DFT results

crystal & space group & system & functional & remark & result & expt. \\
\hline
RhO2 & P42/mnm & neutral Rh vacancy, 24-atom cell, O-rich & DFT (r2SCAN) & - & defect formation enthalpy ΔHf 3.10 eV & - \\
Mo2W & No. 69 & - & SevenNet-l3i5 (machine-learned potential) & - & cell volume per atom 16.0 Å³/atom & - \\
ilmenite-type calcium stannate & - & - & DFT (r2SCAN) & - & formation energy -2.52 eV per atom & - \\
Al3Pt2Nb & No. 26 & Pd substituting for Pt (PdPt) (9-fold site), 25% Pd-doped & DFT-PBE & - & density of states within about 0.4 eV of the Fermi energy 0.463 states/eV per atom & - \\
wurtzite gallium arsenide (10-10) surface & - & 13.8 Å thick & DFT-PBEsol & - & theoretical smallest direct gap 0.826 eV & bulk GaAs (zincblende, F-43m): band gap 1.43 eV \\
Al2LiNaS4 (11-20) surface & No. 156 & 3.8 Å thick & DFT-PBE & - & mean NN distance 2.406 Å; film thickness t from the outermost nuclear positions 1.976 Å; minimum distance between any two atoms 2.320 Å & - \\
rutile-type ruthenium dioxide (001) surface & - & 7.7 Å thick & DFT-PBE & - & density of states within about 0.2 eV of the Fermi energy 0.485 states/eV per atom & - \\
Si2CGe & R3m & (11-20) surface, 5.0 Å film & DFT-PBE & - & theoretical bandgap 0.00 eV & - \\
rutile-type ZrO2 & P42/mnm & (001) surface, 4.8 Å film & DFT-PBE & - & VBM depth below vacuum 4.65 eV & - \\
Re2N & P63/mmc & (10-10) surface, 5.0 Å film & DFT-PBE & - & density of states within about 0.2 eV of the Fermi energy 0.570 states/eV per atom & - \\
MnP-type vanadium monosulfide (100) surface & - & 8.8 Å thick & DFT-PBE & - & electron work function 4.98 eV & - \\
alpha-titanium nitride bromide & - & 2D sheet, thickness of 2 layers & hybrid DFT (HSE06) & - & theoretical smallest direct gap 1.546 eV & - \\
trirutile-type magnesium tantalate & - & - & DFT-PBEsol & - & theoretical largest energy gap near the Fermi level 2.878 eV; theoretical occupied-unoccupied gap 2.878 eV & optical gap 4.28 eV (at an unstated temperature, from the absorption edge in transmission, on a single crystal) \\
Fe4LaSb12 & No. 204 & neutral interstitial B atom (B_i), 34-atom simulation cell & DFT-PBE & doubtful & total spin magnetic moment of the cell 0.710 μB; maximum site-projected spin moment 0.276 μB & - \\
WGeSi & - & (110)-oriented film, around 14 Å in thickness & DFT (LDA) & - & density of states at the Fermi level 0.633 states/eV per atom & - \\
GaB3Sb2P2 & Cmm2 & - & WC & - & incompressibility 106 GPa & - \\
vulcanite copper monotelluride & - & 2D sheet, 1 layer thick & DFT (r2SCAN) & doubtful: it includes the strain energy of another functional's geometry & formation energy -0.06 eV per atom & - \\
rhombohedral Bi2Se3 & R-3m & sheet, 3 layers & HSE06@PBE & - & theoretical smallest direct gap 0.712 eV & Bi2Se3 (tetradymite-type, 2 quintuple layers, R-3m): optical gap 0.8 eV (few layers, film, 2 layers, optical absorption) \\
AlInSb2 (11-20) surface & No. 160 & 6.8 Å thick & PBE+D3 & - & E_vac − E_CBM 4.56 eV & - \\
CsGaSe3 & P21/c & (010) surface, 19.2 Å film & DFT-PBEsol & - & E_vac − E_CBM 2.55 eV & - \\
ScAlN2 & R3m & (11-20) surface, 8.2 Å film & rSCAN & - & E_vac − E_CBM 2.17 eV & - \\
MoTaW14 & No. 121 & - & DFT (r2SCAN) & - & formation energy 0.08 eV per atom & - \\
Au2Mn & No. 139 & neutral Au monovacancy (VAu), 27-atom simulation cell & DFT-PBE & - & density of states within about 0.4 eV of the Fermi energy 0.391 states/eV per atom; spin polarization P close to the Fermi level -14.42 %; total spin magnetic moment of the cell 36.03 μB; maximum site-projected spin moment 3.921 μB & - \\
calcium (Ca) & - & (110)-oriented film, approx. thickness 14 Å, Mg instead of the outermost Ca & PBE+D3 & doubtful: the cell isn't fully relaxed & density of states within about 0.2 eV of the Fermi energy 0.980 states/eV per atom & - \\